DFT results

PdP (space group No. 194) by DFT-r2SCAN => magnetic moment per atom 0.00 μ_B/atom
Mn₄RhS₈ (space group No. 12) by DFT-r2SCAN => maximum local moment m_max 3.63 Bohr magnetons, magnetic polarization J 0.00 T, E(lowest non-FM order) − E(FM) -50 meV per magnetic atom
Tb₂Se₃ (space group No. 62) by r2SCAN+rVV10 => calculated density 7.53 g/cm^3, decomposition energy ΔEd (compound minus competing phases) -68 meV atom⁻¹
LaZnPO (space group No. 129) by derived from HSE06, and from the study of doping limits (r2SCAN+rVV10, against HSE06's band edges) => energy difference between the n-type and p-type doping limits 1.36 eV
Hf₄BN₂ (space group No. 63) by DFT-PBEsol => bulk modulus B0 222 GPa
Ge₃As₂P (space group No. 12) by r2SCAN+rVV10 => volume per atom 22.8 A^3/atom
CdAlSbTe (space group No. 31), (0 1 0) face by r2SCAN+rVV10 => semilocal ionization energy 4.96 eV, χ (semilocal DFT) 3.22 eV
ScCu6Si2 (space group P4/mmm), (112) surface by DFT-r2SCAN => hydrogen adsorption energy calculated with the r²SCAN functional -0.43 eV, oxygen adsorption energy calculated with the r²SCAN functional -1.08 eV, r2SCAN adsorption energy of H relative to that of O 0.65 eV
Ti₄ZnBi₂ (space group No. 140) by r2SCAN+rVV10 => calculated density 8.04 g/cm^3, decomposition energy ΔEd (compound minus competing phases) -7 meV atom⁻¹, energy of cohesion 4.06 eV per atom, D(EF) 0.63 per eV per atom
Ti₃NbC₄ (space group No. 166), (01-18) face, slab: large by RPBE => RPBE Ead(CO) -1.054 eV
Al₂GeTe (space group No. 166) by r2SCAN+rVV10 => volume per atom 26.3 A^3/atom
Y₃AlO₆ (space group No. 36) by DFT-r2SCAN => electron polaron level below the CBM 2.00 eV, electron self-trapping energy 0.61 eV, energy level below the CBM of an electron self-trapped on Y 2.00 eV
Pb16Zn4Ti4Nb7SbO48 (space group Cm) by DFT-r2SCAN => magnetic moment per atom 0.00 μ_B/atom
Ba₂LuSbO₆ (space group No. 225) by an estimate of Ce³⁺'s light (PBEsol ΔSCF and a learned potential's force constants) => estimated Stokes shift of the Ce³⁺ emission 0.22 eV, estimated FWHM of each of the two Ce³⁺ emission bands at room temperature 236 meV
keatite (SiO2) (space group P43212), Al on Si's site by r2SCAN, against HSE06's band edges => acceptor level above the VBM 2.75 eV, depth ΔE of the deepest defect level from the closer of Ec and Ev 2.75 eV
Ca₃PdCu (space group No. 11), (1 0 0) face by DFT-r2SCAN => work function Φ 2.91 eV
Ba2ZnO3 (space group C2/c), interstitial C by r2SCAN, against HSE06's band edges => defect donor level below the conduction band edge 1.89 eV, acceptor level above the VBM 3.02 eV, depth ΔE of the deepest defect level from the closer of Ec and Ev 1.89 eV
Sm₂Mg₂Zn₁₅ (space group No. 166), (0001) face by PET-MAD, on structures that it relaxed and DFT didn't (remark: on the SmZn3 side of (0001), next to Sm and Zn) => MLIP activation barrier Ea for N₂ dissociation from the gas phase at MLIP-optimized geometries 0.87 eV, dissociation barrier of adsorbed N₂ (MLIP, on MLIP-relaxed structures) 1.24 eV, ETS for N₂ dissociation (relaxed and evaluated with an ML potential) 0.87 eV, co-adsorption energy of neighbouring N₂ fragments from a machine-learning interatomic potential at its own optimised geometries -0.20 eV
In₂₄CrSi₁₁S₃₆ (space group No. 1) by r2SCAN+rVV10 (remark: the magnetic order is undecided) => magnetic moment per atom 0.06 μ_B/atom
CuC₄NH₃I (space group No. 2) by DFT-r2SCAN => E_form -0.04 eV per atom
ReIrGa₂ (space group No. 225) by DFT-r2SCAN (remark: with most of the surface rearranged) => elongation ratio of the Wulff shape 1, flatness of the minimum-surface-energy crystal shape 1, percentage of total facet area from the dominant form in the equilibrium morphology 50 %, average surface energy of the equilibrium crystal shape 1.458 J m-2, formation energy of a 5 nm nanoparticle 0.151 eV per atom, ECS sphericity 0.96
Sr3Pd7B2 (space group R-3m), (01-15) surface by DFT-r2SCAN (remark: perhaps lowered by a distortion) => surface energy γ 1.01 J m-2
FePd₁₅Se₃₂ (space group No. 2) by DFT-r2SCAN => volume per atom 20.9 A^3/atom
AgCuIn₂Te₂Se₂ (space group No. 5), interstitial sodium atom by the study of a defect (r2SCAN+rVV10, against HSE06's band edges) => ΔEf of the defect at midgap under optimal growth conditions for its formation 1.02 eV, formation energy of the interstitial with the Fermi level at midgap, referenced to the pure element -0.91 eV